Computed values

Formula	Symmetry	System	Method	Remark	Result	experimental value
copper monochloride (CuCl)	-	2D sheet	LDA	-	electron affinity 4.17 eV	-
chromium tetraboride (CrB4)	Immm	(010) biaxial strain, ε = +3%	PET-OMAD-S (machine-learned potential)	-	volume 7.7 Å³ per atom	unstrained CrB4 (Immm): volume 7.45 Å³/atom (diffraction)
AlB2N3	Cm	+1.2% [010]/[100] shear strain	PW91	-	calculated smallest direct gap 3.271 eV	-
TaVCN	P3m1	-	SCAN	doubtful: it includes the strain energy of another functional's geometry	formation energy -0.73 eV per atom	-
thallium thiogallate (TlGaS2)	P-6m2	-	HSE06@PBE	-	calculated band gap 0.90 eV	TlGaS2 (monoclinic layered, C2/c): band gap 2.55 eV (10 K)
In2Ni	Fm-3m	-	LAK	-	density of states within about 0.2 eV of the Fermi level 0.461 states/eV per atom; mean Fermi velocity 9.550 10⁵ m/s	-
InGaAl2S5O	P1	-	PBEsol	-	mean electron effective mass 0.20 electron masses	-
TiVSi4	F222	+2% biaxial strain in the (100) plane	r²SCAN	-	volume 13.7 Å³ per atom	-
iron thiogallate (FeGa2S4)	-	2D sheet	PBEsol	not the ground state	lattice constant a 3.603 Å; mean distance to the nearest neighbour 2.291 Å; height between the outermost atoms 9.106 Å; shortest distance from S to its first shell of neighbours 2.234 Å; longest distance from S to its first shell of neighbours 2.427 Å	-
aluminum trihydride (AlH3)	R-3c	uniaxial [0001] strain of +2%, laterally clamped	GW (G0W0@PBE)	-	calculated smallest direct gap 4.130 eV	unstrained AlH3 (R-3c): optical gap 3.72 eV (powder, UV-vis diffuse reflectance absorption edge)
GeSi5	Pmma	-	PBEsol	-	hole mass (harmonic mean over directions) 0.198 m_e	-
GdB6	Pm-3m	-	LDA	doubtful	density of states within about 0.2 eV of the Fermi level 0.314 states/eV per atom; spin polarisation near the Fermi level -73.57 %	-
orthorhombic bismuth(III) fluoride	-	(001) biaxial strain, ε = -1.5%	HSE06@PBE	-	calculated band gap 5.91 eV	-
GaFe2O4	Imma	(001) biaxial strain, ε = -2.4%	MACE-MPA-0 (machine-learned potential)	-	energy relative to the unstrained cell 5.672 meV/atom; mean in-plane stress, positive in tension -3.486 GPa	-
Sn3TiS8	R-3m	-	B3LYP	-	calculated band gap 1.69 eV	-
β-Ge3N4	P63/m	+2.25% uniaxial strain along [1-100]	PBEsol	-	calculated band gap 1.97 eV	-
CaGe3Se2S2	P4/mmm	constrained to the CaSn3Se2S2 lattice	PBEsol	doubtful: the gap is so narrow that the bands may be inverted	hole mass (harmonic mean over directions) 0.090 m_e	-
titanium(IV) oxide (TiO2)	Pnma	-	GFN1-xTB (tight binding)	doubtful: it relaxed to a cell whose proportions differ from the given one's by over 8%	energy relative to the rutile structure 125.0 meV/atom	-
TiSnSr2O6	Pmm2	-	PBEsol	-	formation energy -2.79 eV per atom	-
wurtzite zinc monosulfide	P63mc	-	Stillinger-Weber (force field)	-	volume 19.7 Å³ per atom	volume 19.81 Å³/atom (diffraction)
HfSSe	P3m1	+4.5% [1-100]/[0001] shear strain	r²SCAN	-	calculated band gap 0.79 eV	-
magnesium silicon diphosphide (MgSiP2)	Pna21	-	PET-OMat-S (machine-learned potential)	-	volume 21.3 Å³ per atom	MgSiP2 (I-42d): volume 20.65 Å³/atom (diffraction)
Sn2HfSe6	P-3m1	-	LDA	-	calculated band gap 0.31 eV	-
CoNi2CuAl4	Pmmm	-	LDA	doubtful: it includes the strain energy of another functional's geometry	formation energy -0.56 eV per atom	-
Si3CO8	C2/m	8 GPa	PBE	-	lattice constant a 8.524 Å; lattice constant b 5.114 Å; lattice constant c 4.193 Å; density 4.077 g/cm³; mean distance to the nearest neighbour 1.655 Å; shortest distance from Si to its first shell of neighbours 1.687 Å	-
Al2Ga2PAs3	P-4m2	(001) biaxial strain, ε = +1%	GW (G0W0@PBE)	-	calculated smallest direct gap 1.769 eV	-
VC	P-6m2	-2% biaxial strain in the (0001) plane	WC	-	net magnetic moment 0.28 μB per atom	-
PtCoPd2Ge4	Pm	-	optB88-vdW	-	volume 16.0 Å³ per atom	-
SrBaHf2O6	Fm-3m	-	PBEsol	-	density 8.038 g/cm³; mean distance to the nearest neighbour 2.232 Å; lattice constant a 8.244 Å; mean distance from the Ba site to its 12 nearest neighbours 2.915 Å	-
TaSnPtS6	P3m1	-	LDA	-	density of states within about 0.2 eV of the Fermi level 0.230 states/eV per atom	-
ZnCd3MgTe5	Cm	(001) biaxial strain, ε = -1%	SevenNet-l3i5 (machine-learned potential)	-	energy relative to the unstrained cell 1.001 meV/atom; mean in-plane stress, positive in tension -0.467 GPa	-
C15 Mn2Zr	Fd-3m	-	PBE	-	formation energy -0.23 eV per atom	Mn2Zr (P63/mmc): formation enthalpy -74.1 kJ/mol (powder, high-temperature direct synthesis calorimetry)